half-Heusler HfRhAs [No. 216], neutral Rh interstitial, 24-atom cell by DD-RSH-CAM (remark: doubtful: the moment doesn't fit the electron count, so bands are partly filled on this k-mesh) -> theoretical largest eigenvalue gap in the neighborhood of the Fermi level 0.519 eV, theoretical energy of the lowest unoccupied state relative to the highest occupied state 0.000 eV, total spin moment per cell 1.25 μB, largest on-site spin moment 0.768 μB
RbKAgP [No. 38], neutral Ag on the Rb site, 32-atom cell by HSE06 hybrid DFT -> theoretical largest eigenvalue gap in the neighborhood of the Fermi level 1.440 eV, theoretical energy of the lowest unoccupied state relative to the highest occupied state 1.440 eV
Ge2BiSb3Te8 [Cm], neutral Te vacancy (site 7 of 8), 42-atom cell by HSE06 hybrid DFT -> theoretical largest eigenvalue gap in the neighborhood of the Fermi level 0.570 eV, theoretical energy of the lowest unoccupied state relative to the highest occupied state 0.570 eV
Zn3Ga2Ge3N8 [No. 81] by HSE06 hybrid DFT -> theoretical largest eigenvalue gap in the neighborhood of the Fermi level 2.730 eV, theoretical energy of the lowest unoccupied state relative to the highest occupied state 2.730 eV
HgZn2S2Se [No. 156], Tl incorporated on the Hg sublattice, 1 in 4 by HSE06 hybrid DFT (remark: doubtful: the moment doesn't fit the electron count, so bands are partly filled on this k-mesh) -> theoretical largest eigenvalue gap in the neighborhood of the Fermi level 0.605 eV, theoretical energy of the lowest unoccupied state relative to the highest occupied state 0.000 eV, total spin moment per cell 0.749 μB, largest on-site spin moment 0.189 μB
SrPb3Te4 [No. 65], La incorporated on the Sr sublattice, 1 in 4 by HSE06 hybrid DFT -> theoretical largest eigenvalue gap in the neighborhood of the Fermi level 1.469 eV, theoretical energy of the lowest unoccupied state relative to the highest occupied state 0.000 eV
tetragonal rubidium hexaiodotellurate, neutral I vacancy (3-fold site), 36-atom cell by DD-RSH-CAM -> theoretical largest eigenvalue gap in the neighborhood of the Fermi level 2.067 eV, theoretical energy of the lowest unoccupied state relative to the highest occupied state 2.067 eV, total spin moment per cell 1 μB, largest on-site spin moment 0.446 μB; vs experiment: undoped Rb2TeI6 (P4/mnc): optical gap 1.46 eV (300 K, diffuse reflectance)
B3 beryllium sulphide, Au incorporated on the Be sublattice, 1 in 16 by WC -> theoretical largest eigenvalue gap in the neighborhood of the Fermi level 3.473 eV, theoretical energy of the lowest unoccupied state relative to the highest occupied state 0.000 eV; vs experiment: undoped BeS (F-43m): band gap 5.5 eV
CoPSe (cobalt phosphoselenide) [No. 29] by LDA+U -> theoretical largest eigenvalue gap in the neighborhood of the Fermi level 0.769 eV, theoretical energy of the lowest unoccupied state relative to the highest occupied state 0.769 eV
CaCr2O6 [No. 12] by r2SCAN meta-GGA -> theoretical largest eigenvalue gap in the neighborhood of the Fermi level 0.900 eV, theoretical energy of the lowest unoccupied state relative to the highest occupied state 0.439 eV
Sc4InAl2N7 [No. 8], neutral In on the Al site (site 2 of 2), 42-atom cell by RS-DDH -> theoretical largest eigenvalue gap in the neighborhood of the Fermi level 2.075 eV, theoretical energy of the lowest unoccupied state relative to the highest occupied state 2.075 eV
YScAl2N4 [R3m] by DFT (PBEsol) -> theoretical largest eigenvalue gap in the neighborhood of the Fermi level 0.233 eV, theoretical energy of the lowest unoccupied state relative to the highest occupied state 0.233 eV
SrMnTeO6 [No. 149], neutral Kr interstitial, 27-atom cell by r2SCAN+rVV10 -> theoretical largest eigenvalue gap in the neighborhood of the Fermi level 1.805 eV, theoretical energy of the lowest unoccupied state relative to the highest occupied state 1.805 eV
Sc3AlN4 [P2/m] by HSE06 hybrid DFT -> theoretical largest eigenvalue gap in the neighborhood of the Fermi level 1.272 eV, theoretical energy of the lowest unoccupied state relative to the highest occupied state 1.272 eV
Ba2MgSeO6 [No. 225], neutral O vacancy, 40-atom cell by PBE0 -> theoretical largest eigenvalue gap in the neighborhood of the Fermi level 3.007 eV, theoretical energy of the lowest unoccupied state relative to the highest occupied state 3.007 eV
KCN4HO5 [No. 9], neutral N vacancy (site 3 of 4), 24-atom cell by DD-RSH-CAM (remark: doubtful) -> theoretical largest eigenvalue gap in the neighborhood of the Fermi level 6.156 eV
CaCrP2O7 [P-1] by HSEsol (remark: not the ground state) -> theoretical largest eigenvalue gap in the neighborhood of the Fermi level 4.067 eV, theoretical energy of the lowest unoccupied state relative to the highest occupied state 4.067 eV, largest on-site spin moment 3.308 μB
NiCdF6 [R-3], neutral Cd-on-Ni antisite, 32-atom cell by DD-r2SCANH (remark: doubtful) -> theoretical largest eigenvalue gap in the neighborhood of the Fermi level 2.523 eV
NaHg5S6 [No. 1], close pair by HSE06 hybrid DFT -> theoretical largest eigenvalue gap in the neighborhood of the Fermi level 1.317 eV, theoretical energy of the lowest unoccupied state relative to the highest occupied state 0.358 eV
ThCdNAs [No. 166] by DFT (PBEsol) -> theoretical largest eigenvalue gap in the neighborhood of the Fermi level 0.406 eV, theoretical energy of the lowest unoccupied state relative to the highest occupied state 0.406 eV
BaAl4O7 [C2/c], neutral O vacancy (site 3 of 4), 48-atom cell by HSE06 hybrid DFT -> theoretical largest eigenvalue gap in the neighborhood of the Fermi level 4.297 eV, theoretical energy of the lowest unoccupied state relative to the highest occupied state 4.297 eV
LiBaSb [No. 194], Zn incorporated on the Li sublattice, 1 in 8 by DD-r2SCANH (remark: doubtful) -> theoretical largest eigenvalue gap in the neighborhood of the Fermi level 0.888 eV, total spin moment per cell 0.500 μB, largest on-site spin moment 0.007 μB
stannite Cu2HgSnSe4, Au incorporated on the Cu sublattice, 1 in 8 by HISS -> theoretical largest eigenvalue gap in the neighborhood of the Fermi level 0.690 eV, theoretical energy of the lowest unoccupied state relative to the highest occupied state 0.690 eV; vs experiment: undoped Cu2HgSnSe4 (stannite, I-42m): band gap 0.17 eV (300 K, direct)
wolframite-type scandium tantalate, Hf incorporated on the Ta sublattice, 12.5% Hf by DSH -> theoretical largest eigenvalue gap in the neighborhood of the Fermi level 5.293 eV, theoretical energy of the lowest unoccupied state relative to the highest occupied state 1.082 eV, total spin moment per cell 1 μB, largest on-site spin moment 0.436 μB